In experiments on CuCl (F-43m), the volume is 19.90 Å³/atom (diffraction). Calculations on zinc-blende cuprous chloride with BEEF-vdW yield a V/N of 20.9 A^3/atom.
Experiment gives SrCrO4 (P21/c) a volume of 14.26 Å³/atom (diffraction). With vdW-DF2, we obtain for monazite-type strontium chromate a V/N of 15.3 A^3/atom.
In the lab, Ca2Fe2O5 (Pnma) shows a volume of 12.38 Å³/atom (diffraction). With PBE, we obtain for dicalcium ferrite (space group Pnma) a V/N of 12.6 A^3/atom.
In experiments on AlH3 (Pnnm), the volume is 9.52 Å³/atom (293 K, diffraction). Calculations on α-alane (aluminium hydride) with r²SCANh yield a V/N of 8.3 A^3/atom.